Simulation summary

HfWMo2N4 (P2/m) (at 4 GPa) was studied in revPBE, where its N(E) within ~0.2 eV of EF equals 0.451 states/eV per atom.

BaPS3 (P2_1/c) was studied in revPBE, where its calculated direct band gap equals 3.198 eV. In the lab, it shows a band gap of 4.3 eV (powder, 295 K, UV-vis diffuse reflectance).

Within DFT-PBEsol, BGdRh3 (Pm-3m) (+4.5% shear strain between [110] and [001]) is found to have a net magnetic moment μ of 1.40 μ_B/atom. Experiment gives unstrained BGdRh3 (cubic perovskite, Pm-3m) a saturation moment per atom of 1.384 μB (powder, in a saturating field, SQUID magnetometry).

Within DFT-PBEsol, cinnabar-type mercuric telluride (+2% biaxial strain in the (0001) plane, other dimensions held) is found to have a min. optical phonon freq. at Γ (imag. as negative) of 27.81 1/cm.

Al2Pd3 (Fmmm) was studied in PET-OMAD-S (machine-learned potential), where its K0 equals 159 GPa.

Within DFT-PBE, Ga2InN4Y (Pmm2) is found to have an atomic volume of 11.9 Å^3/atom.

Within optB88-vdW, an ultrathin sheet of antimony sulfide (Sb2S3) (+0.75% biaxial strain in its plane) is found to have an electron band mass of 0.21 m0.

Within DFT (LDA), BiSbTe3 (R3m) (at 8 GPa) (remark: doubtful: it relaxed to a cell whose proportions differ from the given one's by over 8%) is found to have a N(E) within ~0.2 eV of EF of 0.365 states/eV per atom.

Within LDA (VWN), PtNi5 (P2/m) is found to have a net magnetic moment μ of 0.57 μ_B/atom.

Within DFT (r2SCAN), CsCl-type cobalt monosilicide (Pm-3m) (remark: doubtful: it includes the strain energy of another functional's geometry) is found to have an energy per atom referenced to the P213 structure of 153.6 meV atom⁻¹.

Within PBE+U, EuGaRh2 (P6_3/mmc) is found to have a net magnetic moment μ of 1.75 μ_B/atom.

GeSi4Sn (P-1) (-1.5% uniaxial strain along [010]) was studied in DFT-PBEsol, where its atomic volume equals 22.3 Å^3/atom.

Mg2Zn (P-62m) was studied in MACE-MPA-0 (machine-learned potential), where its energy per atom referenced to the P-6m2 structure equals -7.39 meV atom⁻¹.

CoNiSi4 (P4/mmm) (+1.5% uniaxial strain along [100], other dimensions held) was studied in DFT-PBE, where its N(E) within ~0.2 eV of EF equals 0.204 states/eV per atom, its elastic strain energy equals 2.429 meV atom⁻¹ and its uniaxial tensile stress (negative in compression) equals 4.057 GPa.

Se2TaV (R-3m) was studied in TPSS (remark: doubtful), where its N(E) within ~0.2 eV of EF equals 1.083 states/eV per atom and its average vF equals 3.411 10⁵ m/s.

Within LDA+SOC, Mo (Im-3m) (at 6 GPa) is found to have a N(E) within ~0.2 eV of EF of 0.633 states/eV per atom, an average vF of 7.850 10⁵ m/s, a polarization-averaged intraband plasma energy of 8.663 eV and an orientation-averaged ρλ product of 5.965 10⁻¹⁶ Ω m². Experiment gives Mo (Im-3m) a product of resistivity and mean free path of 6.2 10⁻¹⁶ Ω m² (film, 295 K, by Fuchs' model, Fuchs-Sondheimer fit of resistivity against thickness). Experiment gives Mo (Im-3m) at ambient pressure a plasma energy of 5.78 eV (from infrared Drude fit, optical).

Al2AsIn4P5 (Pmm2) was studied in DFT-PBEsol (remark: without LO-TO splitting), where its maximum zone-center phonon frequency (no LO-TO splitting) equals 413 1/cm.

CdSn5O6 (Cm) (+0.75% uniaxial strain along [100]) was studied in HSE06+D3(BJ), where its calculated direct band gap equals 1.900 eV.

Ge2N8Si3Sn (C2/m) (+1.2% uniaxial strain along [100]) was studied in DFT-PBEsol, where its elastic strain energy equals 1.932 meV atom⁻¹ and its uniaxial tensile stress (negative in compression) equals 5.350 GPa.

Within DFT-PBE, AlGaIn2O6 (P-6m2) (remark: without LO-TO splitting) is found to have a maximum zone-center phonon frequency (no LO-TO splitting) of 694 1/cm.

Within PBE+D3(BJ), MoSe2Te2Ti (P-6m2) (on the lattice of WMoSe2Te2) is found to have a N(E) within ~0.2 eV of EF of 0.546 states/eV per atom.

HfTiNbN3 (Imm2) was studied in DFT-PBE, where its calculated VBM–CBM gap equals 0.00 eV.

Al2TeSe (P4/mmm) (on the lattice of In2TeSe) was studied in DFT (r2SCAN), where its average nearest-neighbor distance equals 3.169 Å and its ⟨d⟩ from the Al site to its 13 NNs equals 3.391 Å.

L12 MnZn3 was studied in SevenNet-l3i5 (machine-learned potential) (remark: not the ground state), where its G_Hill equals 24.90 GPa, its Young's modulus (Voigt–Reuss–Hill average) equals 69.01 GPa, its elastic constant C11 equals 115.1 GPa, its elastic constant C12 equals 93.42 GPa, its elastic constant C44 equals 43.03 GPa and its VRH Poisson's ratio equals 0.386.

cubic perovskite calcium tin oxide (Pm-3m) was studied in rSCAN, where its atomic volume equals 13.0 Å^3/atom. When it is measured, the volume is 10.97 Å³/atom (diffraction).

HfO8Si3 (C2) was studied in PBEsol+U, where its electron band mass equals 0.70 m0.

AgAuGa2 (Fm-3m) (on the lattice of AuScGa2) was studied in MS2, where its N(E) within ~0.2 eV of EF equals 0.369 states/eV per atom and its average vF equals 11.55 10⁵ m/s.

MgO2Zn (R-3m) (+1% biaxial strain in the (0001) plane) was studied in DFT-PBEsol, where its unit-cell parameter a equals 3.037 Å, its c equals 14.52 Å, its density ρ equals 5.224 g/cm3, its average nearest-neighbor distance equals 2.123 Å, its shortest Mg nearest-neighbour distance equals 2.115 Å and its longest center-to-vertex distance in the Mg coordination polyhedron equals 2.115 Å.

Within DFT-PBE, AuCl3CsCu (Ama2) is found to have an atomic volume of 32.0 Å^3/atom.

SnGeBi4Te8 (C2/m) was studied in rev-vdW-DF2, where its atomic volume equals 33.3 Å^3/atom.

S2Se2TiW (P3m1) was studied in rev-vdW-DF2, where its atomic volume equals 19.7 Å^3/atom.

Within GLLB-SC, Ge3Si13 (Cm) (+1.6% biaxial strain in the (001) plane, other dimensions held) is found to have a directionally averaged hole effective mass (harmonic mean) of 0.206 m0.